Calculated properties

As measured, bulk Cd0.5Zn0.5Se (alloy, F-43m) has a band gap of 2.1 eV (experimental value quoted from Adachi's 2009 compilation). HSE06@PBE predicts that an ordered Cd0.5Zn0.5Se(11-20) slab (R3m) (16.8 Å slab) has a calculated band-gap energy of 1.94 eV.